First-principles data

tetragonal Ga2In2P3As in #119 by sX-LDA (remark: doubtful: it includes the strain energy of another functional's geometry) -> energy per atom referenced to the Cmm2 atomic arrangement 12.17 meV/atom
tetragonal CrPt2Cd in #123 by r2SCAN meta-GGA -> polycrystalline transverse sound velocity 2.135 km/s, Debye temperature from elastic constants 284.6 K
MnFe8Ni3 in Pmmm, at 10 GPa by r2SCAN meta-GGA -> longest Ni bond length in the first coordination shell 2.451 angstrom, relative change in volume ΔV/V_0 -4.819 %
trigonal NaTiS2 (sodium titanium disulfide) in #164 by DFT-LDA -> volume 17 Å3/atom [experimental value: NaTiS2 (R-3m): volume = 17.87 Å³/atom (diffraction)]
FeCo2PdNi4 in P-4m2 by SevenNet-l3i5 (machine-learned potential) -> formation energy per atom 0.0 eV per atom
cubic Mn3Ga in #225 by DFT-LDA -> volume 11 Å3/atom
EuGe2-type barium disilicide, -1% [1-100] uniaxial strain by DFT (PBEsol) -> volume 24 Å3/atom [experimental value: unstrained BaSi2 (P-3m1): volume = 25.20 Å³/atom (diffraction)]
FePdSe4 in C2/m, spins 120° spiral by DFT-LDA -> largest local spin magnetic moment μ_spin 1.204 μB
ScIr2Cd in Fm-3m by optB88-vdW -> DOS within ~0.2 eV of E_F 0.504 states/eV per atom, mean Fermi velocity ⟨v_F⟩ 6.417 10⁵ m/s
tetragonal Pd5CuCd4 in #123, +1.5% [110] uniaxial strain by r2SCAN meta-GGA -> mean transverse strain ε_trans -0.502 %
orthorhombic V3Nb in #63 by PET-OMat-S (machine-learned potential) -> lowest zone-centre optic mode frequency (negative when imaginary) 115.1 cm^-1
monoclinic ZrNb2WC4 in #12 by PBEsol+DMFT -> largest paramagnetic-state d-shell local moment at long times 0.063 μB, max. d-shell μ_inst 1.655 μB, quasiparticle mass enhancement 1.030
trigonal Ti3TaTl2C2 in #156, under an applied pressure of 1.5 GPa by DFT (PBEsol) -> volume 15 Å3/atom
tetragonal Ti4RuCo4Ni in #123, (001) biaxial strain, ε = +1.5% by PET-OMat-S (machine-learned potential) -> total energy per atom referenced to zero strain 6.042 meV/atom, average in-plane stress (σ_xx + σ_yy)/2 (tensile > 0) 4.915 GPa
rock-salt LaS in Fm-3m by HSE06 hybrid DFT -> bulk elastic modulus 88 GPa [experimental value: bulk modulus = 89 GPa (powder, synchrotron X-ray diffraction in a diamond anvil cell)]
monoclinic Mg3Sn3Se2Te4 in #12, +2% [001] uniaxial strain by SOGGA11 -> total energy per atom referenced to zero strain 1.527 meV/atom, stress along the uniaxial loading direction (positive for tension) 0.961 GPa
tetragonal ZrSe2 (zirconium diselenide) in #129 by DFT (PBEsol) -> DOS within ~0.2 eV of E_F 0.125 states/eV per atom
rhombohedral Ba2LaTaO6 in #148, (11-20) biaxial strain, ε = -0.5% by HSE06 hybrid DFT (remark: doubtful: the cells may differ in a second way, such as a distortion that only some of them made, so their differences needn't come from the stated change) -> electron effective mass m* 0.74 m_e
AgInSb in I4mm by r²SCAN+SOC -> formation energy per atom 0.1 eV per atom
monoclinic Al2Se5 in #12 by HSE06+D3 -> theoretical bandgap 2.2 eV
andalusite (Al2SiO5) by optPBE-vdW -> theoretical minimum vertical band gap 4.982 eV [experimental value: band gap = 9.2 eV (andalusite, 300 K, normal-incidence specular reflectance)]
Sc6TeSe4 in C2/m by r2SCAN meta-GGA -> ρ 4.882 g/cm³, average distance from each atom to its closest neighbor 2.712 angstrom, unit-cell parameter a 6.546 angstrom, unit cell dimension b 11.95 angstrom, unit-cell edge length c 6.569 angstrom, lattice angle β of the conventional cell 109.2 deg
monoclinic Ni8As2P in #12 by SOGGA -> theoretical bandgap 0.0 eV
cubic PbHfSe3 in #221 by r2SCAN meta-GGA -> volume 28 Å3/atom